Computed values

Compound, Space group, System, Method, Remark, Result, experimental value
Cs4Ge(P2Se6)2, Pca21, -, r2SCAN+D3, -, volume 32.0 Å³/atom, "volume = 32.01 Å³/atom (293 K, diffraction)"
GdNi, Cmcm, -, B3LYP, -, volume 21.2 Å³/atom, volume = 20.66 Å³/atom (diffraction)
CsCl-type TiRu, -, -, r²SCAN, -, lattice constant a 3.072 Å, a = 3.06 Å
tetragonal LiBa4Ga5Se12, P-42_1c, -, r²SCAN, -, lattice constant a 13.720 Å; lattice constant c 6.560 Å, "a = 13.591, c = 6.515 Å (93 K, diffraction)"
monoclinic Ag2In2GeSe6, Cc, on the r2SCAN+rVV10 structure, G0W0@r2SCAN, -, theoretical band gap 1.57 eV, "optical gap = 1.55 eV (single crystal, 300 K)"
tetragonal RuIn3, P4_2/mnm, -, HSEsol, -, theoretical band gap 0.50 eV, -
A15 Nb3Sn, Pm-3n, -, PBE0, -, energy of formation -0.28 eV/atom, "NbSn0.3333 (alloy, Pm-3n): formation enthalpy = -21.59 kJ/mol (298 K, Knudsen effusion mass spectrometry at high temperature)"
orthorhombic Ba3Gd2P4S16, Pbcn, -, PBE0, -, lattice constant a 19.350 Å; lattice constant b 10.384 Å; lattice constant c 12.871 Å, "a = 19.127, b = 10.28, c = 12.648 Å (293 K, diffraction, on the paper's own axes)"
laurite (RuS2), -, on the r2SCAN structure, an optimally tuned hybrid with spin-orbit coupling, -, theoretical band gap 1.11 eV, band gap = 1.38 eV
perovskite SmScO3, -, -, r2SCAN+D4, -, lattice constant a 5.760 Å; lattice constant b 7.946 Å; lattice constant c 5.501 Å, "a = 5.759, b = 7.963, c = 5.528 Å (orthorhombic perovskite, Pnma setting, powder X-ray diffraction, on the paper's own axes)"
GdAlO3 perovskite, Pnma, -, PBE0, "of the electrons alone, at long wavelengths", refractive index 1.97; birefringence 0.0267, -
orthorhombic CsBi3Se5, Pnma, on the r2SCAN+rVV10 structure, mBJ, -, theoretical band gap 1.43 eV, -
A15 Cr3Si, -, -, r²SCAN, -, energy of formation -0.16 eV/atom, "formation enthalpy = -141.5 kJ/mol, or -0.3666 eV/atom (298 K)"
tetragonal Li2B4O7, I4_1cd, -, optB88-vdW, -, energy of formation -2.61 eV/atom, formation enthalpy = -804 kcal/mol (298 K)
alpha-GeSe, -, -, BEEF-vdW, -, volume 26.3 Å³/atom, volume = 22.91 Å³/atom (diffraction)
orthorhombic BaNiF4, Cmc2_1, -, revPBE+D3, -, static permittivity 12.3, -